rhombohedral Ba$_2$CdTeO$_6$ [R-3], +1.2% biaxial strain parallel to (0001) by r2SCAN+D3(BJ)-ATM -> theoretical band gap 1.92 eV [lab value: unstrained Ba2CdTeO6 (I4/m): band gap = 3.3 eV (powder, diffuse reflectance)]
In2PdNi [P4/mmm], +4.5% shear strain between [001] and [100] by DFT (LDA) -> theoretical band gap 0.00 eV
Sc2B3C [Imm2] by hybrid DFT (HSE06) -> theoretical band gap 0.00 eV
Ba3Se2Te [P-3m1] by DD-RSH-CAM -> theoretical band gap 2.88 eV
Hf3NbPd8 [Immm] by hybrid DFT (HSE06) -> theoretical band gap 0.00 eV
tetragonal copper nitroprusside (FeCuC$_5$N$_6$O), -2.4% biaxial strain parallel to (001) by WC -> theoretical band gap 0.96 eV
LaScTa2O8 [C2, monoclinic], on the lattice of LaLuTa2O8 by DFT (r2SCAN) -> theoretical band gap 4.09 eV
monoclinic Ag$_2$Ga$_2$GeO$_6$ [C2/m] by DFT-PBEsol -> theoretical band gap 0.93 eV
beta-Li$_3$Sb, [110]–[001] shear strain: +2.4% by hybrid DFT (HSE06) -> theoretical band gap 1.13 eV [lab value: unstrained Li3Sb (β, Fm-3m): band gap = 1.25 eV]
BaLaAuO4 [I4mm], on the lattice of BaLaCuO4 by r2SCAN+D4 -> theoretical band gap 0.00 eV
orthorhombic CeCuAl$_3$ [Fmm2] by hybrid DFT (HSE06) -> theoretical band gap 0.00 eV [lab value: CeCuAl3 (tetragonal BaNiSn3 type, I4mm): band gap = 0 eV (metallic, no gap)]
8H-SiC, uniaxial strain ∥ [0001]: +3%, transverse dimensions constant by mBJ -> theoretical band gap 2.62 eV [lab value: unstrained SiC (8H, P63mc): band gap = 2.86 eV (indirect, exciton gap)]
tetragonal MoPt$_2$Ag [P4/mmm] by DFT-PBEsol -> theoretical band gap 0.00 eV
Y3Si2 [P4/mbm] by BEEF-vdW -> theoretical band gap 0.00 eV
tetragonal LaTaGe [P4/nmm] by DFT (r2SCAN) -> theoretical band gap 0.00 eV
orthorhombic CdHg$_4$Se$_3$Te$_2$ [Imm2], under biaxial strain of +1.6% in the (001) plane, other dimensions fixed by B3PW91 -> theoretical band gap 0.42 eV
orthorhombic PbGe$_5$C$_2$ [Pmm2] by hybrid DFT (HSE06) -> theoretical band gap 0.00 eV
Sn5Si2C [P3m1], at 4 GPa by DFT-PBEsol -> theoretical band gap 0.00 eV
monoclinic LiAg$_2$Al$_3$O$_6$ [C2/m], in the LiAg$_2$Ga$_3$O$_6$ lattice by hybrid DFT (HSE06) -> theoretical band gap 3.09 eV
orthorhombic MgY$_2$Co$_2$ [Immm], P = 1.5 GPa by TM -> theoretical band gap 0.00 eV
trigonal Cd$_2$HgZnTe$_4$ [P3m1], [0001]–[11-20] shear strain: +2.25% by hybrid DFT (HSE06) -> theoretical band gap 0.97 eV
tetragonal CsLiTe [P4/nmm] by LC-ωPBE -> theoretical band gap 7.55 eV
Al4NSb3 [I-42m], +4.5% uniaxial strain along [110], other dimensions held by DFT (LDA) -> theoretical band gap 0.00 eV
rhombohedral RbAgBr$_2$ [R-3m] by PBEsol+D3(BJ) -> theoretical band gap 2.09 eV
hawleyite (CdS), +1.5% [111] uniaxial strain by DD-r2SCANH -> theoretical band gap 2.38 eV [lab value: unstrained CdS (cubic, F-43m): band gap = 2.41 eV]
hexagonal CaYS$_2$ [P6$_3$/mmc] by mBEEF -> theoretical band gap 0.00 eV
trigonal RbLiZrF$_6$ [P312], in the CsLiZrF$_6$ lattice by SCAN0 -> theoretical band gap 10.50 eV
monoclinic MgAu$_2$F$_8$ [C2/m] by PBE0 -> theoretical band gap 4.43 eV
In2TiF6 [C2/m] by hybrid DFT (HSE06) -> theoretical band gap 2.11 eV
orthorhombic Ba$_3$Sr$_4$O$_7$ [Immm], uniaxial strain ∥ [001]: -3.6%, transverse dimensions constant by LMBJ -> theoretical band gap 4.09 eV
monoclinic In$_2$AlSb$_3$ [Cm] by DFT-PBEsol -> theoretical band gap 0.00 eV
monoclinic La$_4$PAsSb$_2$ [P2/m], +0.5% [001] uniaxial strain by DFT (r2SCAN) -> theoretical band gap 0.00 eV